First-principles data

Q: What does EAM (force field) give for FePtPdNi (P2/m) (remark: without LO-TO splitting)?
A: The highest phonon wavenumber at q = 0 (without LO–TO splitting) is 267 1/cm.

Task: estimate the GFN1-xTB (tight binding) result for SiC (P3m1) (uniaxially strained by +2% along [0001]).
Answer: electron band mass 0.61 mₑ
Measurements on unstrained SiC (phase not stated) find an electron mass of 0.6 m_e.

Q: What does DFT-PBEsol give for Ti$_2$PbCN$_2$ (P3m1)?
A: The ρ is 7.803 g/cm3, the average nearest-neighbor distance is 2.139 Å, the cell parameter a is 3.123 Å, the cell length c is 8.640 Å and the mean distance d$_{avg}$ of the 6 nearest atoms from the Pb site is 2.759 Å.

Q: What does DFT (LDA) give for In$_2$Al$_4$N$_3$Sb$_3$ (P3m1)?
A: The DOS near E$_F$ (about ±0.4 eV) is 0.278 states/eV per atom.

Task: estimate the PET-MAD-S 1.6 (machine-learned potential) result for In$_2$AlP$_2$As (P3m1).
Answer: bulk modulus B 66 GPa

Q: What does PET-MAD-S 1.6 (machine-learned potential) give for MgVAsO$_6$ (Cm) (uniaxially strained by +1.5% along [001])?
A: The volume per atom is 12.4 Å^3/atom.

Task: estimate the MACE-MPA-0 (machine-learned potential) result for pyrochlore AgTaO$_3$ (+2.4% (110) biaxial strain).
Answer: volume per atom 15.1 Å^3/atom
Experimentally, unstrained AgTaO3 (R3c) has a volume of 12.10 Å³/atom (diffraction).

Task: estimate the optB88-vdW result for SnSi$_7$C$_4$Ge$_4$ (P3m1) (under 20 GPa) (remark: doubtful: the cells may differ in a second way, such as a distortion that only some of them made, so their differences needn't come from the stated change).
Answer: DOS near E$_F$ (about ±0.4 eV) 0.269 states/eV per atom

Q: What does SevenNet-l3i5 (machine-learned potential) give for TaMoN$_2$ (P$\bar{3}$m1)?
A: The shear modulus (VRH average) is 78.75 GPa, the Hill Young's modulus E$_H$ is 212.7 GPa, the single-crystal elastic constant C11 is 379.1 GPa, the single-crystal elastic constant C12 is 230.1 GPa, the single-crystal elastic constant C13 is 111.2 GPa and the single-crystal elastic constant C33 is 469.2 GPa.

Task: estimate the DFT-PBE result for Ba$_2$TiRuO$_6$ (P4/mmm) (-1.5% (001) biaxial strain).
Answer: theoretical band gap E$_g$ 0.00 eV

Q: What does DFT-PBEsol give for CoAgAl$_2$ (P4/mmm) (fixed CoCuAl$_2$ cell)?
A: The average nearest-neighbor distance is 2.450 Å and the mean distance d$_{avg}$ of the 14 nearest atoms from the Ag site is 2.739 Å.

Task: estimate the DFT-PBEsol result for Ta$_2$WRu (P4/mmm) (uniaxial strain ∥ [110]: +3%, transverse dimensions constant).
Answer: wavenumber of the lowest-lying optical phonon at the Brillouin zone centre (negative if imaginary) 86.58 1/cm

Task: estimate the DFT-PBE result for BaSrRu$_2$O$_6$ (Imm2) (-0.5% (001) biaxial strain).
Answer: theoretical band gap E$_g$ 0.00 eV

Q: What does DFT (LDA) give for wurtzite BeTe (P6$_3$mc)?
A: The volume per atom is 21.5 Å^3/atom.

Task: estimate the DFT-PBEsol result for ordered Si$_{0.5}$Ge$_{0.5}$ (Pmma) ((010) plane strained biaxially by +3%, remaining dimensions unchanged) (remark: without LO-TO splitting).
Answer: highest phonon wavenumber at q = 0 (without LO–TO splitting) 435 1/cm
In experiments on Si0.5Ge0.5 (diamond-type random alloy, Fd-3m), the highest zone-centre phonon is 490 cm⁻¹ (film, 300 K, Raman scattering).

Task: estimate the GW (G0W0 from PBE) result for SrTiO$_3$ (P4mm).
Answer: theoretical direct band gap 3.701 eV
In the lab, SrTiO3 (cubic perovskite) shows a smallest direct gap of 3.75 eV (298 K, Gamma-Gamma).

Task: estimate the SevenNet-l3i5 (machine-learned potential) result for Cu$_2$InAlSe$_4$ (P$\bar{3}$m1).
Answer: single-crystal elastic constant C44 4.84 GPa and polycrystalline Poisson's ratio ν (Hill average) 0.383

Task: estimate the HSE06@PBE result for SnO (Pmn2$_1$) (+2.25% shear, axes [001] and [100]).
Answer: theoretical band gap E$_g$ 2.00 eV
Experiment gives unstrained SnO (P4/nmm) a band gap of 0.7 eV (indirect, optical absorption).

Task: estimate the PET-MAD-S 1.6 (machine-learned potential) result for In$_3$Al$_3$NSb$_5$ (P3m1) (remark: without LO-TO splitting).
Answer: highest phonon wavenumber at q = 0 (without LO–TO splitting) 544 1/cm

Q: What does DFT-PBE give for zinc-blende CuI (+1% (111) biaxial strain)?
A: The hole eff. mass (directional harmonic avg.) is 0.436 mₑ, the strain energy is 1.216 meV atom⁻¹ and the average in-plane stress (tensile positive) is 0.705 GPa.
In experiments on unstrained CuI (γ, F-43m), the hole mass is 1.4 m_e.

Q: What does DFT-PBE give for L10 MgIn?
A: The DOS near E$_F$ (about ±0.2 eV) is 0.414 states/eV per atom and the average Fermi velocity is 12.65 10⁵ m/s.

Q: What does PET-MAD-S 1.6+D3(BJ) (machine-learned potential) give for RuO4 (C2/c) (-0.75% biaxial strain in the (100) plane)?
A: The strain energy is 0.127 meV atom⁻¹ and the average in-plane stress (tensile positive) is -0.178 GPa.

Q: What does MS2 give for Ge$_4$S$_2$SeTe (Pm) (remark: doubtful)?
A: The electron band mass is 0.30 mₑ.

Q: What does MS2 give for a sheet of CaH2O2 (on the lattice of CdH2O2)?
A: The ionization potential is 5.11 eV.